Calculated properties

## MgZr3Au2NiAl2 [Amm2]
BEEF-vdW results
DOS within ~0.2 eV of EF: 0.670 states/eV per atom

## monoclinic Cs₂Li₃At₅ [C2/m]
HSE06 results
softest optical mode frequency at q = 0 (negative if unstable): 18.68 cm⁻¹

## ZrSe2 [P21/m]
MACE-MPA-0 (machine-learned potential) results
atomic volume: 24.0 A^3/atom

## orthorhombic Ti₂Co₃Al [Cmmm]
r2SCAN results
DOS within ~0.2 eV of EF: 0.321 states/eV per atom
spin polarization around the Fermi energy: 93.02 %
maximum site-projected spin moment: 1.158 Bohr magnetons

## tetragonal TiNbAu [P4/nmm]
r2SCAN results
intrinsic resistivity at 300 K: 27.8 micro-ohm cm

## triclinic CoSnCl₄F₂ [P-1]
PBEsol results
K0: 31 GPa

## rhombohedral CaGe₂Br₆ [R-3m]
r2SCAN+rVV10 results
formation enthalpy: -1.33 eV atom⁻¹

## rhombohedral Ba₂SrSi₆ [R-3]
r2SCAN results
DOS within ~0.4 eV of EF: 0.243 states/eV per atom
VRH shear modulus G: 39.23 GPa
isotropic Young's modulus in the Voigt–Reuss–Hill (VRH) scheme: 95.54 GPa
highest phonon frequency at q = 0 for the cell used in the calculation: 406.4 cm⁻¹
mixing energy relative to BaSi₂ and SrSi₂ in the P-3m1 structure: 6.116 meV per atom
Poisson's ratio νH in the Hill approximation: 0.218

## hexagonal Zr₂Se [P6₃/mmc]
r2SCAN results
atomic volume: 21.9 A^3/atom
observed: Zr2Se (Pnnm): volume 19.98 Å³/atom (diffraction)

## CoMo3 [Immm], -0.5% uniaxial strain along [001]
r2SCAN results
maximum first-shell bond length around cobalt: 3.147 Å

## cubic SrSiF₆ [Fm-3m]
PBEsol results
Poisson's ratio νH in the Hill approximation: 0.331

## Sn2SeS3 [R-3m], +1.2% biaxial strain in the (0001) plane
MACE-MPA-0 (machine-learned potential) results
elastic strain energy: 1.840 meV per atom
mean in-plane stress σ∥ (positive = tensile): 0.967 GPa